Simulation summary

We ran DD-r²SCANH on BeCdZnSe3 (Imm2) (-1.2% uniaxial strain along [010]) and found that its calculated smallest direct gap is 2.690 eV.
We ran SOGGA11 on tetragonal CaTiO3 (I4/mcm) (-0.75% uniaxial strain along [110]) and found that its calculated smallest direct gap is 2.334 eV. When unstrained CaTiO3 (orthorhombic perovskite, Pnma) is measured, the smallest direct gap is 3.5 eV (Gamma-Gamma, approximate).
We ran HSE06 on HgZn4S2Se3 (R3m) and found that its calculated smallest direct gap is 1.843 eV.
When zinc-blende Si0.5Ge0.5 is calculated with rSCAN, the calculated smallest direct gap is 2.078 eV.
When In2Ga2SSe3 (Pm) (-1.2% biaxial strain in the (001) plane) is calculated with N12-SX, the calculated smallest direct gap is 1.927 eV.
When half-Heusler LuNiSb (F-43m) is calculated with PBEsol, the calculated smallest direct gap is 1.218 eV.
We ran HSE06 on Fr2NiH4 (I4/mmm) (on the lattice of Fr2PtH4) and found that its calculated smallest direct gap is 2.550 eV, its polycrystalline shear modulus in the Voigt-Reuss-Hill approximation is 4.56 GPa, its modulus of elasticity (Hill average) is 11.78 GPa, its elastic constant C11 is 13.80 GPa, its elastic constant C12 is 7.20 GPa and its elastic constant C13 is 5.20 GPa.
We ran GW (G0W0 from PBEsol) on LiF2H (R-3m) (+4.5% biaxial strain in the (11-20) plane, other dimensions held) and found that its calculated smallest direct gap is 12.32 eV.
We ran PBEsol on Mg2C3 (Pnnm) and found that its calculated smallest direct gap is 2.598 eV.
We ran evGW@r²SCAN on Na3Ag3As2 (R-3m) (on the lattice of Na3Ag3Sb2) and found that its calculated smallest direct gap is 1.058 eV and its median photon energy hν for optical transitions is 2.806 eV.
When Pb3WO6 (Fm-3m) (at 3 GPa) is calculated with LAK, the calculated smallest direct gap is 0.766 eV.
When ordered Fe2Si1.5Ge1.5 (C222) (+1.5% uniaxial strain along [001]) is calculated with TPSSh, the calculated smallest direct gap is 0.707 eV.
We ran HSE06+D3 on monoclinic benzene (C6H6) (P21/c) (at 3 GPa) and found that its calculated smallest direct gap is 5.179 eV.
When Rb3SbF6 (R3) (+2% biaxial strain in the (0001) plane) is calculated with HSE06, the calculated smallest direct gap is 5.775 eV, the energy relative to the unstrained structure is 2.484 meV per atom and the mean in-plane normal stress in the tension-positive convention is 1.038 GPa.
We ran M06-SX on 2H-BaNiO3 (P63/mmc) (+2% biaxial strain in the (0001) plane) and found that its calculated smallest direct gap is 3.792 eV.
When C6H18Br2N2Pd (C2/m) is calculated with HSE06, the calculated smallest direct gap is 3.523 eV.
We ran DD-r²SCANH on cyclohexaselenium (Se) (at 1.5 GPa) and found that its calculated smallest direct gap is 2.096 eV. In the lab, Se (P3221) at ambient pressure shows a smallest direct gap of 1.95 eV (at an unstated temperature).
When Cl (I-43m) is calculated with DD-RSH-CAM, the calculated smallest direct gap is 7.746 eV.
When LiCd2GaSe4 (I-42m) is calculated with r2SCAN, the calculated smallest direct gap is 1.858 eV.
We ran HSE06 on RbIF (I4/mmm) and found that its calculated smallest direct gap is 2.746 eV and its hole effective mass (harmonic mean over directions) is 1.221 m_0.
We ran RS-DDH on Ba5N2SeS (Cm) (on the lattice of Sr5N2SeS) and found that its calculated smallest direct gap is 1.652 eV.
When SrCaPd2O6 (Amm2) (-1.6% uniaxial strain along [010]) is calculated with HSE06, the calculated smallest direct gap is 2.198 eV.
We ran HSE06 on SiSe2 (P21/c) (-3% uniaxial strain along [010], other dimensions held) and found that its calculated smallest direct gap is 3.157 eV, its energy relative to the unstrained structure is 2.687 meV per atom and its uniaxial tensile stress (negative in compression) is -1.019 GPa.
When Hg2Cd4S3Se3 (P3m1) is calculated with r²SCANh, the calculated smallest direct gap is 0.958 eV.